Computed values

- Pd2OCl2 (space group #141): DFT (r2SCAN) mean atomic volume 20 Å^3/atom
- Sc2O5Se (space group #14): DFT (r2SCAN) mean atomic volume 13 Å^3/atom
- KNaSO4 (space group P3m1): DFT (r2SCAN) mean atomic volume 14 Å^3/atom [experimental value: volume = 13.96 Å³/atom (diffraction)]
- Mg2BN2Br (space group #15): DFT (r2SCAN) mean atomic volume 15 Å^3/atom